First-principles data

## palmierite-type strontium orthovanadate, +2.4% strain applied along the [0001] axis
vdW-DF results
atomic volume: 15.2 Å^3/atom
lab value: unstrained Sr3V2O8 (R-3m): volume 14.10 Å³/atom (diffraction)

## NbMoS3Se [P3m1], +1.2% biaxial strain in the (0001) plane
PBE+D3(BJ) results
perpendicular strain ε⊥ along the (0001) normal: -0.357 %

## Ru-Cu-Al compound Ru3Cu3Al2 [R-3m]
PET-OMat-S (machine-learned potential) results
formation energy from the elements: -0.09 eV atom⁻¹

## Ni6SnGeSi [P-6]
DFT (PBE) results
density: 8.189 g/cm3
mean distance to the closest neighbouring atom: 2.343 Å
lattice constant a: 6.309 Å
lattice parameter c: 3.362 Å
first-shell ⟨d⟩ at the Ni site: 2.629 Å

## PbSi5C3Ge3 [Pm]
PET-OMat-S (machine-learned potential) results
softest optical mode frequency at q = 0 (negative if unstable): 37.40 cm⁻¹

## Ga6PAs5 [P3m1]
DFT (PBEsol) results
remark: without LO-TO splitting
maximum zone-center phonon frequency (no LO-TO splitting): 358 cm⁻¹

## In3GaAl2N6 [P3m1]
HSE06@PBE results
computed direct band gap: 1.418 eV

## monoclinic zirconium(IV) oxide [P21/c]
DFT (PBE) results
minimum pair distance r_min around Zr sites: 2.052 Å

## GaAl2N3 [C222], +3% biaxial strain in the (100) plane
DFT (PBEsol) results
remark: doubtful
effective mass of electrons: 0.25 m_e

## ZnCdSeTe [Pmm2], -2.4% biaxial strain parallel to (100), zero out-of-plane strain
Stillinger-Weber (force field) results
total energy per atom referenced to zero strain: 13.48 meV per atom
average in-plane stress (σxx + σyy)/2 (tensile > 0): -3.389 GPa

## CoRhAl2 [P4/mmm]
DFT (PBEsol) results
atomic volume: 12.2 Å^3/atom

## InCu3O2 (indium copper oxide) [Pmma]
DFT (PBE) results
density of electronic states g(E) within roughly 0.4 eV on either side of the Fermi level: 0.156 states/eV per atom

## Nb2WMoSe8 (niobium tungsten molybdenum selenide) [Imm2], biaxial ε∥ = -1.5%, (010) plane
PBE+D3(BJ) results
density of electronic states g(E) within roughly 0.4 eV on either side of the Fermi level: 0.409 states/eV per atom
total energy per atom referenced to zero strain: 6.400 meV per atom
average in-plane stress (σxx + σyy)/2 (tensile > 0): -3.275 GPa

## Bi2Se (bismuth selenide) [P-3m1], biaxial ε∥ = +1%, (10-10) plane
revPBE results
remark: doubtful
density of electronic states g(E) within roughly 0.4 eV on either side of the Fermi level: 0.467 states/eV per atom

## TaNbO5 [Cmcm]
hybrid DFT (HSE06) results
computed energy gap: 2.68 eV

## Zn2SSe [P3m1], -1.5% uniaxial strain along [0001]
Stillinger-Weber (force field) results
atomic volume: 21.3 Å^3/atom